At the DFT-PBEsol level, FeNiLa₂Si₄ (Amm2) shows a cell volume per atom of 17.6 Å3/atom.
At the PET-OMAD-S (machine-learned potential) level, InGa₅P₄Sb₂ (P3m1) shows a wavenumber of the lowest-lying optical phonon at the Brillouin zone centre (negative if imaginary) of 25.63 cm⁻¹.
According to DFT-PBEsol, PbMg₄P₂Sb₂ (P4/mmm) (remark: doubtful: the average over energy may be far from the value at the Fermi level itself, and can even change the other way) has a DOS within ~0.2 eV of E_F of 0.602 states/eV per atom.
At the MACE-MPA-0 (machine-learned potential) level, HfAl₂MnO₆ (R3) (remark: not the ground state) shows a shear modulus (VRH average) of 83.69 GPa, a polycrystalline Young's modulus (Hill) of 215.9 GPa, an elastic stiffness c11 of 346.0 GPa, an elastic stiffness c12 of 161.5 GPa, an elastic stiffness c13 of 87.40 GPa and an elastic stiffness c33 of 233.7 GPa.
According to SCAN+rVV10, PbRuBa₂S₆ (P4/mmm) has a reflectivity R(λ = 589 nm) of 28.28 %, a refractive index at 589 nm of 1.823, an optical extinction coefficient at a wavelength of 589 nm of 1.482, a refractive index at 193 nm of 1.655 and an optical extinction coefficient at a wavelength of 193 nm of 1.534.
At the TASK level, aluminum monoselenide (AlSe) (Pnnm) shows a median optical excitation energy of 6.598 eV.
At the DFT-r2SCAN level, ordered Ge₁.₂₅Si₁.₇₅C (Pm) shows a DOS within ~0.4 eV of E_F of 0.056 states/eV per atom.
At the rev-vdW-DF2 level, ReMoTiSe₆ (Cm) (-1.2% (010) biaxial strain) shows a cell volume per atom of 20.2 Å3/atom.
At the revTPSS level, Rh5Ag3 (Pmm2) shows a DOS within ~0.2 eV of E_F of 1.414 states/eV per atom.
At the DFT (LDA) level, PF3 (P63) (at 1 GPa) (remark: doubtful) shows a conduction-band effective mass of 2.01 m_e.
At the DFT-r2SCAN level, ordered ZnP₀.₅As₁.₅ (Cmc2₁) shows a cell volume per atom of 21.6 Å3/atom.
According to vdW-DF-cx, KHgN3O6 (R3) has a cell volume per atom of 14.4 Å3/atom.
According to r2SCAN+D3(BJ)-ATM, NbAl₃O₇ (Pnma) has a cell volume per atom of 12.5 Å3/atom.
When CaSc2O4 (Pnma) is measured, the volume is 11.80 Å³/atom (diffraction). At the DFT-r2SCAN level, calcium scandate (CaSc₂O₄) (Pnma) shows a cell volume per atom of 11.8 Å3/atom.
At the SCAN level, MgAuY₂ (Fm-3m) shows a DOS within ~0.2 eV of E_F of 0.690 states/eV per atom and an average electron speed at the Fermi level of 4.134 10⁵ m/s.
According to DFT-r2SCAN, Al₈Ag₂Ni₂W₃Ru (Fmmm) has an E_form of -0.16 eV atom⁻¹.
At the r2SCAN+rVV10 level, C₆H₃Cl₃ (C2/c) (-1.6% (001) biaxial strain) shows a m_h* (harmonic average over directions) of 1.797 m_e, an energy difference ΔE with respect to the unstrained lattice of 0.626 meV per atom and a mean biaxial stress (tension positive) of -0.452 GPa.
According to rev-vdW-DF2, arsenic monoselenide (AsSe) (P2₁/c) (-1% uniaxial deformation along [010]) has a m_h* (harmonic average over directions) of 0.725 m_e, an energy difference ΔE with respect to the unstrained lattice of 0.200 meV per atom and a uniaxial stress (tension positive) of -0.223 GPa.
When unstrained TaSi2 (P6222) is measured, the band gap is 0 eV (a metal, no gap). At the DFT-HSE06 level, C40 TaSi2 (P6422) (+1.5% biaxial strain in the (0001) plane) shows a theoretical energy gap of 0.00 eV.
According to RPA@r2SCAN, NCl (Fm-3m) (remark: doubtful: it includes the strain energy of another functional's geometry) has an E_form of 2.63 eV atom⁻¹.
At the DFT-r2SCAN level, NiPdCa (Imma) (remark: doubtful: it includes the strain energy of another functional's geometry) shows an E_form of -0.43 eV atom⁻¹.
According to DFT-r2SCAN, MoPt4 (I4/mmm) has a cell volume per atom of 15.2 Å3/atom.
At the HSEsol level, GaPtMg (P-6m2) (remark: doubtful: it includes the strain energy of another functional's geometry) shows an energy difference ΔE with respect to the I4mm phase of -22.37 meV per atom.
At the vdW-DF2 level, Pb₃HgSe₂Te₂ (Cmmm) (-2.4% (010) biaxial strain) shows a mean biaxial stress (tension positive) of -2.578 GPa.
According to DFT-r2SCAN, Sn₆AgNi₂ (C2/m) has a cell volume per atom of 21.6 Å3/atom.
At the MACE-MPA-0 (machine-learned potential) level, AgPd₂Ge (P4/mmm) shows a wavenumber of the lowest-lying optical phonon at the Brillouin zone centre (negative if imaginary) of 62.25 cm⁻¹.
At the DFT-PBEsol level, sodium hexafluorozirconate (Na₂ZrF₆) (P-31m) shows an elastic stiffness c33 of 69.35 GPa, an elastic stiffness c44 of 35.35 GPa, a VRH Poisson's ratio of 0.278, a speed of sound (longitudinal, polycrystalline) of 4.767 km s⁻¹, a polycrystalline transverse sound velocity of 2.642 km s⁻¹ and an elastic Debye temperature θ_D of 363.4 K.
At the TM level, Bi₂FeTa₆ (P-62m) (lattice fixed to that of Ta₆FeSb₂) shows a DOS within ~0.2 eV of E_F of 0.599 states/eV per atom.
At the SCAN level, Al₃Ag₄La (R-3m) shows a DOS within ~0.2 eV of E_F of 0.370 states/eV per atom.
At the DFT-HSE06 level, ordered Mg₀.₄Cd₀.₆S (I-4m2) (lattice fixed to that of Mg₂Cd₃Se₅) shows a theoretical energy gap of 2.42 eV.
According to DFT-PBEsol, NiCo₃Ru₂ (Pm) (at 1.5 GPa) has a magnetization M of 0.71 μB/atom.
Experiment gives unstrained RuTi (Pm-3m) a volume of 14.47 Å³/atom (diffraction). At the SevenNet-l3i5 (machine-learned potential) level, B2 RuTi (Pm-3m) (-1% uniaxial deformation along [111]) shows a cell volume per atom of 14.6 Å3/atom.